Simulation summary

Crystal  Symmetry  Case  Method  Remark  Calculated E_gap [eV]  observed
Pb2SnHfO6  R3m  -  HSE06@PBE  doubtful: the step to a band edge, which was taken from another method's bands, may not hold here  4.49  -
RuPbSr2O6  P4/mmm  -  HSE06 hybrid DFT  -  0.00  -
ZnCdTe2  P-4m2  +1.6% [001] uniaxial strain  GW (G0W0 from PBE)  -  1.34  -
Sn4PbSe5  I4/mmm  biaxially strained by +1.6% in the (001) plane, cell otherwise fixed  DFT-LDA  -  0.00  -
SnHfO4  I41md  -  HSE06 hybrid DFT  -  3.73  -
anhydrous lithium hydroxide  Cmcm  -  PBE0  -  6.31  -
MoWSe4  -  isolated sheet, +3% equibiaxial in-plane strain  DFT (PBE)  -  1.31  -
NbVTa2O10  Amm2  5 GPa  PBE0  -  4.09  -
Zr2SrPbO6  Cmmm  in the BaSrZr2O6 lattice  PBE0@PBE  -  5.09  -
CsCl-type lithium auride  Pm-3m  under +1.2% shear between [001] and [110]  RPBE  -  0.00  -
2H-gallium(III) phosphide  -  biaxially strained by +2% in the (10-10) plane  r2SCAN meta-GGA  -  1.52  GaP (P63mc): band gap 2.19 eV (nanostructure, film, 10 K, photoluminescence excitation)
WMoS4  P-6m2  biaxially strained by +1% in the (0001) plane  GW (G0W0 from LDA)  -  1.19  unstrained WMoS4 (alloy, P63/mmc): band gap 1.4 eV (photoluminescence at ambient conditions)
GaIn2BiO6  R3  -  vdW-DF  -  1.53  -
A15 Ta3Au  Pm-3n  -  DFT-LDA  -  0.00  band gap 0 eV (A15, a metal, no gap)
SiWO5  Pm  +1% biaxial strain in the (001) plane  HSE06@PBE  -  4.22  -
SnSi3O8  Fmm2  -  r²SCAN0  -  6.35  -
In3P2As  P3m1  -  GW (G0W0 from PBE)  -  0.67  -
Mg2ZnO3  P-3m1  +1.6% uniaxial strain along [1-100], other dimensions held  GLLB-SC  -  5.50  -
Cd2HgF6  P-3m1  +3% biaxial strain in the (0001) plane  AM05  -  1.91  -
Sc2InGaN4  Pmmm  -  LDA (VWN)  -  0.00  -
Na2MgSn  P63/mmc  +2% uniaxial strain along [0001], other dimensions held  mBJ  -  0.40  -
lead zirconate titanate 50/50  Pmm2  ε = +1.5% along [100], all other strain components zero  DFT (PBEsol)  -  2.29  -
Mo4SSe7  P3m1  -  GFN1-xTB (tight binding)  doubtful: it relaxed to a cell whose proportions differ from the given one's by over 8%  0.55  -
Si7C4Ge3  Imm2  -  DFT (PBEsol)  -  0.00  -